DFT results

La2Al7 (P-3m1, trigonal)
functional: r2SCAN meta-GGA
K_0: 73 GPa

Li2AgSb (F-43m, cubic)
functional: r²SCAN+rVV10
K_0: 53 GPa

Mn3Ga2O8 (C2/m, monoclinic)
functional: r2SCAN meta-GGA
K_0: 123 GPa

Sc2MgO (R-3m, rhombohedral)
functional: r2SCAN meta-GGA
K_0: 81 GPa

Mn3V2Si3O12 garnet
functional: r²SCAN+U
K_0: 162 GPa

SbAsSe3 (Pnma, orthorhombic)
functional: r²SCAN+rVV10
K_0: 25 GPa

ilmenite-type NaNbO3 (R-3, rhombohedral)
functional: r2SCAN meta-GGA
K_0: 87 GPa
experimental value: NaNbO3 (Pbcm): bulk modulus 157.5 GPa (298 K)

Li2SrBr4 (C2/m, monoclinic)
functional: r²SCAN+rVV10
K_0: 14 GPa

Ag2CdSiTe4 (I-42m, tetragonal)
functional: r²SCAN+rVV10
K_0: 48 GPa

SmPaO4 (I41/amd), no spin
functional: r2SCAN meta-GGA
K_0: 208 GPa

t-Te
functional: r²SCAN+rVV10
K_0: 25 GPa
experimental value: bulk modulus 23 GPa (298 K, isothermal)

TiSb2 (I4/mcm, tetragonal)
functional: r2SCAN meta-GGA
K_0: 94 GPa
experimental value: bulk modulus 91 GPa (CuAl2-type, resonant ultrasound spectroscopy)

ThNiIn (P-62m, hexagonal)
functional: r²SCAN+rVV10
K_0: 107 GPa

Mg3FeO6 (P1, triclinic)
functional: r2SCAN meta-GGA
K_0: 137 GPa

monoclinic Sr2MnMoO6
functional: r²SCAN+U
K_0: 136 GPa

As (Pm-3m), no spin
functional: r2SCAN meta-GGA
K_0: 86 GPa
experimental value: As (R-3m): bulk modulus 41.2 GPa (single crystal, single-crystal X-ray diffraction in helium at room temperature)

K2HgGeSe4 (I-42m, tetragonal)
functional: r2SCAN meta-GGA
K_0: 24 GPa

Ti5Ge2Sb2 (Cmce, orthorhombic)
functional: r2SCAN meta-GGA
K_0: 118 GPa

rocksalt BaPo
functional: r2SCAN meta-GGA
K_0: 28 GPa

YCuTe2 (P2/m, monoclinic)
functional: r2SCAN meta-GGA
K_0: 47 GPa

ScNi2Ge3 (I4/mmm)
functional: DFT (PBEsol)
K_0: 128 GPa

CsMo3Se3 (P63/m, hexagonal)
functional: r2SCAN meta-GGA
K_0: 31 GPa

Ca5La3S8 (R-3m, rhombohedral)
functional: r2SCAN meta-GGA
K_0: 68 GPa

Pd3Si (Pm-3m, cubic)
functional: r2SCAN meta-GGA
K_0: 195 GPa

tetragonal spinel FeCr2O4
functional: r²SCAN+U
K_0: 193 GPa
experimental value: FeCr2O4 (chromite, Fd-3m): bulk modulus 197 GPa

ThPtP (P-6m2)
functional: r2SCAN meta-GGA
K_0: 156 GPa

SrHgO2 (R-3m, rhombohedral)
functional: r2SCAN meta-GGA
K_0: 63 GPa

Sc2OSe2 (Pnma)
functional: r2SCAN meta-GGA
K_0: 80 GPa

BaRh12Si6 (R-3m, rhombohedral)
functional: r2SCAN meta-GGA
K_0: 164 GPa

pyrite-type RuS2 (Pa-3)
functional: r2SCAN meta-GGA
K_0: 183 GPa

SrAg10Al2 (Immm, orthorhombic)
functional: r2SCAN meta-GGA
K_0: 86 GPa

Sc2NiSi (Amm2)
functional: r2SCAN meta-GGA
K_0: 99 GPa